DFT results

formula & space group & case & functional & remark & result & measured \\
\hline
ordered Sn$_{0.25}$Si$_{0.25}$Ge$_{0.5}$ & P3m1 & at 1.5 GPa & DFT (PBE) & - & volume 25.1 Å³ per atom & - \\
CrSr$_2$N$_3$ & P$\bar{1}$ & at 3 GPa & r2SCAN meta-GGA & - & volume 15.2 Å³ per atom & CrSr2N3 (P-1) at ambient pressure: volume 15.60 Å³/atom (173 K, diffraction) \\
HfSi3C4 & R3m & - & DFT (PBEsol) & - & hole mass (harmonic mean over directions) 0.676 m_e & - \\
Al2AsP & P-4m2 & - & PBE0 & - & calculated band gap 2.63 eV & - \\
AlGa$_2$ScN$_4$ & Cmmm & - & PET-OMAD-S (machine-learned potential) & - & volume 9.6 Å³ per atom & - \\
ordered In$_{0.5}$Ga$_{1.5}$O$_3$ & R32 & - & SevenNet-l3i5 (machine-learned potential) & - & volume 10.9 Å³ per atom & - \\
CoCdO$_3$ & P4/mmm & at 2 GPa & DFT (PBEsol) & - & density of states within about 0.2 eV of the Fermi level 0.594 states/eV per atom; spin polarisation near the Fermi level -72.94 %; largest spin moment on one atom 1.655 μB & - \\
TaPbAsO$_6$ & P312 & - & r2SCAN meta-GGA & - & hole mass (harmonic mean over directions) 0.623 m_e; shear modulus (Hill average) 49.59 GPa; Young's modulus (Hill average) 130.6 GPa; elastic constant C11 260.7 GPa; elastic constant C12 138.3 GPa & - \\
Pd5B & I4/mmm & -1.2% uniaxial strain along [110] & DFT (PBE) & - & volume 14.2 Å³ per atom & - \\
FeCdSe$_2$ & Cm & [001]–[010] shear strain: +3% & SevenNet-0 (machine-learned potential) & doubtful & energy relative to the unstrained cell 0.733 meV/atom; shear stress 0.339 GPa & - \\
B$_3$N$_2$P & Imm2 & - & DFT-LDA & - & lattice constant a 2.755 Å; lattice constant b 8.348 Å; lattice constant c 3.918 Å; density 3.370 g/cm³; mean distance to the nearest neighbour 1.631 Å & - \\
Sr2MnVO6 & Fm-3m & - & DFT (PBEsol) & doubtful & density of states within about 0.2 eV of the Fermi level 0.198 states/eV per atom; spin polarisation near the Fermi level -72.86 %; largest spin moment on one atom 2.225 μB & - \\
InGa5As6 & Pmm2 & +4.5% shear strain between [001] and [100] & HSE06@PBE & - & calculated smallest direct gap 0.646 eV & - \\
Ga$_2$In$_2$SSe$_3$ & P3m1 & under biaxial strain of -2% in the (0001) plane & PET-MAD-S 1.6+D3(BJ) (machine-learned potential) & - & energy relative to the unstrained cell 6.974 meV/atom; mean in-plane stress, positive in tension -2.243 GPa & - \\
TlCaCl$_3$ (thallium calcium chloride) & Pm$\bar{3}$m & - & MACE-MPA-0 (machine-learned potential) & - & shear modulus (Hill average) 10.89 GPa; Young's modulus (Hill average) 28.37 GPa; elastic constant C11 51.94 GPa; elastic constant C12 9.86 GPa; elastic constant C44 6.78 GPa; Poisson's ratio (Hill average) 0.302 & - \\
TaW$_3$S$_8$ & P$\bar{6}$m2 & - & GFN1-xTB (tight binding) & - & density of states within about 0.4 eV of the Fermi level 0.242 states/eV per atom & - \\
SiP$_2$O$_7$ (silicon pyrophosphate) & P6$_3$/m & (0001)-plane biaxial strain: +3%, cell clamped out of plane & DFT (PBEsol) & - & lowest optical phonon at the zone centre (negative if imaginary) 79.32 cm⁻¹ & - \\
Al2B4N5As & P3m1 & - & DFT-LDA & - & density of states within about 0.4 eV of the Fermi level 0.164 states/eV per atom & - \\
AlBiLaScO$_6$ & R3 & - & SevenNet-l3i5 (machine-learned potential) & - & volume 13.6 Å³ per atom & - \\
brownmillerite In$_2$Sr$_2$O$_5$ & - & -2% [001] uniaxial strain & DFT-LDA & - & calculated band gap 0.80 eV & - \\
LaTiFe4Si4 & C2/m & -1.5% uniaxial strain along [010] & DFT (PBE) & - & lattice constant a 10.29 Å; lattice constant b 3.872 Å; lattice constant c 7.855 Å; density 5.970 g/cm³; mean distance to the nearest neighbour 2.372 Å; shortest distance from Si to its first shell of neighbours 2.203 Å & - \\
Al$_3$P$_2$As & I$\bar{4}$m2 & - & WC & - & transverse speed of sound in a polycrystal 3.919 km/s; elastic Debye temperature 468.9 K & - \\
HgB$_2$TiO$_6$ & R$\bar{3}$ & under biaxial strain of -1.5% in the (0001) plane & DFT (PBE) & - & calculated band gap 2.04 eV & - \\
rock-salt rubidium chloride & Fm$\bar{3}$m & - & DFT (PBEsol) & without LO-TO splitting & highest zone-center phonon 113 cm⁻¹ & RbCl (Fm-3m): highest zone-centre phonon 118 cm⁻¹ (film, far-infrared transmission) \\